First-principles data

BaSrSiO4 in P21/m | HSE03+SOC | computed largest spacing between adjacent energy levels near the Fermi level: 5.962 eV | computed energy gap between occupied and unoccupied states: 5.962 eV
AlNbO$_4$ in F-43m, no. 216, neutral aluminum-site vacancy, 24-atom cell | HSEsol | computed largest spacing between adjacent energy levels near the Fermi level: 5.152 eV | computed energy gap between occupied and unoccupied states: 0.594 eV | total spin magnetic moment of the cell: 3 μB | maximum site-projected spin moment: 0.650 μB
Cd2Zn4S3Te3 in P3m1, In substituting for Cd (next to 3 S and 1 Te), 1 in 8 | HISS | computed largest spacing between adjacent energy levels near the Fermi level: 0.661 eV | computed energy gap between occupied and unoccupied states: 0.000 eV
Bi4Si3O12 in I-43d, Co substituting for Bi, 1 in 8 | HISS (remark: doubtful) | computed largest spacing between adjacent energy levels near the Fermi level: 3.048 eV [lab value: undoped Bi4Si3O12 (I-43d): optical gap = 4.35 eV (single crystal, transmission cut-off wavelength)]
Y$_3$In$_3$Ga$_2$N$_8$ in Pm, no. 6, neutral antisite indium on the yttrium sublattice (site 3 of 3), 32-atom cell | HSE06 hybrid DFT | computed largest spacing between adjacent energy levels near the Fermi level: 1.643 eV | computed energy gap between occupied and unoccupied states: 1.643 eV
Ga$_4$B$_3$As$_7$ in Cm, no. 8 | WC | computed largest spacing between adjacent energy levels near the Fermi level: 0.356 eV | computed energy gap between occupied and unoccupied states: 0.356 eV
Mg$_3$Cd$_3$STe$_5$ in P3m1, no. 156, neutral cadmium-site vacancy (next to 4 Te), 48-atom cell | HSE06 hybrid DFT | computed largest spacing between adjacent energy levels near the Fermi level: 1.306 eV | computed energy gap between occupied and unoccupied states: 0.000 eV
SrCaTi2N4 in P4mm, C substituting for N (site 3 of 3), 1 in 16 | HSE06 hybrid DFT | computed largest spacing between adjacent energy levels near the Fermi level: 1.550 eV | computed energy gap between occupied and unoccupied states: 0.000 eV
α-quartz GeO2 in P3121, Se substituting for O, 16.7% Se | DFT (PBEsol) | computed largest spacing between adjacent energy levels near the Fermi level: 1.639 eV | computed energy gap between occupied and unoccupied states: 1.639 eV [lab value: undoped GeO2 (hexagonal, quartz type, P3121): band gap = 6.6 eV]
Hf$_4$TiS$_{10}$ in P-3m1, no. 164, neutral sulfur-site vacancy (site 2 of 5), 45-atom cell | r2SCAN+D3(BJ) (remark: doubtful) | computed largest spacing between adjacent energy levels near the Fermi level: 0.941 eV
cubic WO$_3$, copper replacing tungsten, 25% Cu | r2SCAN+rVV10 | computed largest spacing between adjacent energy levels near the Fermi level: 1.678 eV [lab value: undoped WO3 (P21/c): band gap = 2.7 eV]
monoclinic potassium tetrachloroaurate in P21/c, substitutional Co impurity at the Au site (site 1 of 2), 1/4 substitution | DSH (remark: doubtful) | computed largest spacing between adjacent energy levels near the Fermi level: 3.290 eV